[DFT-LDA] B20 RuGe in P213, -1% uniaxial strain along [111] (remark: doubtful: the gap is so narrow that the bands may be crossed or inverted): theoretical E_g (direct) = 0.222 eV [experiment: unstrained RuGe (B20 cubic, P213): band gap = 0.15 eV (ceramic, electrical resistivity)]
[HSE06 hybrid DFT] GaAl2Sb3 in I-4m2, at 0.5 GPa: average volume per atom = 29.0 A^3/atom